Computed values

Compound; Space group; System; Method; Remark; Result; measured
tetragonal Ag₂BaS₂; I4/mmm; -; HSE06 hybrid DFT; -; calculated smallest direct gap 2.039 eV; -
tetragonal Co₂NbSi₂Ta; P-4m2; under biaxial strain of -0.75% in the (001) plane; HSE06 hybrid DFT; doubtful: the step to a band edge, which was taken from another method's bands, may not hold here; calculated band gap 1.71 eV; -
trigonal S₆SnZr₂; P-3m1; -; LAK; doubtful: it includes the strain energy of another functional's geometry; formation energy -1.38 eV per atom; -
NaBiF6; P312; -; HISS; -; volume 16.2 Å³ per atom; NaBiF6 (R-3): volume 16.36 Å³/atom (diffraction)
monoclinic AgCaSe₄SrY; P2/m; -; DFT (PBEsol); -; electron effective mass 0.41 electron masses; -
trigonal dimolybdenum nitride; P-31m; keeping the V₂N lattice; PET-OMat-S (machine-learned potential); without LO-TO splitting; highest zone-center phonon 775 cm⁻¹; -
rock salt indium(II) telluride; -; -; MS2; -; "density of states within about 0.2 eV of the Fermi level 0.454 states/eV per atom; mean Fermi velocity 10.21 10⁵ m/s"; -
rhombohedral GaIn₃P₂Sb₂; R3m; under biaxial strain of +3.6% in the (0001) plane; SevenNet-0 (machine-learned potential); without LO-TO splitting; highest zone-center phonon 338 cm⁻¹; -
Zr2C; P-31m; -; DFT (PBEsol); doubtful; "resistivity from phonons at 300 K (in the basal plane) 173.4 μΩ cm; resistivity from phonons at 300 K (along c) 197.2 μΩ cm; electron-phonon coupling constant λ 1.394; electrons' mean free path at 300 K 1.340 nm"; -
tetragonal ordered Si₀.₅Ge₀.₅; P4₃22; +2.4% [001] uniaxial strain, lateral dimensions fixed; WC; -; "energy relative to the unstrained cell 5.244 meV/atom; uniaxial stress, positive in tension 3.169 GPa"; -
Pd2In3; P-3m1; -2% uniaxial strain along [11-20]; PET-OMat-S (machine-learned potential); -; volume 20.7 Å³ per atom; -
monoclinic GeHf₃O₈; P2/m; -; r2SCAN meta-GGA; -; "density 8.747 g/cm³; mean distance to the nearest neighbour 1.994 Å; lattice constant a 4.710 Å; lattice constant b 3.142 Å; lattice constant c 9.444 Å; β of the conventional cell 90.90 °"; -
tetragonal Ni₃RuY₄; P4/mmm; -; WC; -; density of states within about 0.2 eV of the Fermi level 0.562 states/eV per atom; -
trigonal Be₂Hg₄Se₅Te; P3m1; -; DFT-LDA; -; calculated band gap 0.00 eV; -
Hf3ZrCN3; P3m1; -; r2SCAN meta-GGA; -; "resistivity from phonons at 300 K (in the basal plane) 35.08 μΩ cm; resistivity from phonons at 300 K (along c) 15.91 μΩ cm; electron-phonon coupling constant λ 0.501; electrons' mean free path at 300 K 6.517 nm"; -
monoclinic Ca₂Cl₃O₂; C2/m; -2% strain applied along the [100] axis; DFT (PBEsol); -; "density of states within about 0.2 eV of the Fermi level 0.620 states/eV per atom; energy relative to the unstrained cell 0.601 meV/atom; uniaxial stress, positive in tension -0.403 GPa"; -